First-principles data

formula & symmetry & theory & result & experiment \\
\hline
Cu2CdBS3Br & Pmn21 & hybrid DFT (HSE06) & calculated direct gap E$_{g}$^dir 2.21 eV; ρ$_{calc}$ 4.58 g/cm^3; E$_{hull}$ (compound itself excluded from the hull) 63 meV per atom & - \\
BeSiB$_{2}$N$_{4}$ & I$\bar{4}$ & hybrid DFT (HSE06) & calculated direct gap E$_{g}$^dir 4.82 eV & - \\
CaScInO4 & Pnma & hybrid DFT (HSE06) & calculated direct gap E$_{g}$^dir 4.89 eV; ρ$_{calc}$ 5.16 g/cm^3; E$_{hull}$ (compound itself excluded from the hull) 2 meV per atom & - \\
AlBe$_{3}$AgO$_{5}$ & #160 & hybrid DFT (HSE06) & calculated direct gap E$_{g}$^dir 4.23 eV & - \\
Mn$_{2}$Ga$_{2}$S$_{5}$ & P$\bar{3}$m1 & hybrid DFT (HSE06) & calculated direct gap E$_{g}$^dir 1.79 eV & smallest direct gap = 1.92 eV (powder, diffuse reflectance) \\
Ag2Ti2VO6(PO4) & Pna21 & hybrid DFT (HSE06) & calculated direct gap E$_{g}$^dir 3.56 eV & - \\
ZnGaPS & Pmm2 & hybrid DFT (HSE06) & calculated direct gap E$_{g}$^dir 1.85 eV; calculated band gap with SOC 1.73 eV & - \\
RaPbSi & Pmn2$_{1}$ & DFT (r2SCAN) & calculated direct gap E$_{g}$^dir 0.74 eV & - \\